Simulation summary

trigonal platinum diarsenide [#164], initially C2/m by rSCAN -> DOS near EF (about ±0.4 eV) 0.408 states/eV per atom
trigonal ZnMgPI [#156] by PBEsol -> CBM effective mass 0.19 m₀
rhombohedral Na2SiMoO6 [#146], in the unit cell of Na2TiMoO6 by PBE -> calculated Eg (direct) 1.503 eV
NiMo3 [P2/m] by PBEsol -> DOS near EF (about ±0.2 eV) 0.891 states/eV per atom, mean magnitude of the group velocity on the Fermi surface 3.543 10⁵ m/s
KNCO [R3m] by GLLB-SC -> CBM effective mass 0.70 m₀
trigonal CuPtCo [#156], in the unit cell of CoAgCu by PBE -> DOS near EF (about ±0.4 eV) 1.069 states/eV per atom, highest spin moment of any atom 1.945 μ_B
monoclinic CuRb3O2 [#14] by PBEsol -> lattice constant a 6.678 Å, lattice constant b 9.610 Å, lattice parameter c 9.347 Å, mass per unit volume 4.201 g/cm^3, mean nearest-neighbor separation 2.291 Å, interaxial angle β in the conventional cell 111.9 °; vs expt.: a = 9.319, b = 9.658, c = 6.759 Å (X-ray diffraction, on the paper's own axes)
Ti2Mo2CN [Imm2], +1.6% biaxial strain in the (100) plane, other dimensions held by PBEsol -> DOS near EF (about ±0.2 eV) 0.758 states/eV per atom, strain energy Es 10.55 meV atom⁻¹, direction-averaged in-plane stress σip (positive for tension) 8.392 GPa
tetragonal Ta4BC [#124] by r2SCAN -> average volume per atom 13.2 A^3/atom
nickeline (nickel monoarsenide) [#194], +1.5% uniaxial strain parallel to [11-20] by PBE -> average volume per atom 14.6 A^3/atom; vs expt.: unstrained NiAs (P63/mmc): volume 14.07 Å³/atom (diffraction)
trigonal Mo2Se3Te [#156], +2.4% (0001) biaxial strain, out-of-plane dimension fixed by GLLB-SC -> CBM effective mass 0.63 m₀
orthorhombic PtRb2S2 [#71], -2.4% uniaxial strain parallel to [100] by PBE -> CBM effective mass 0.69 m₀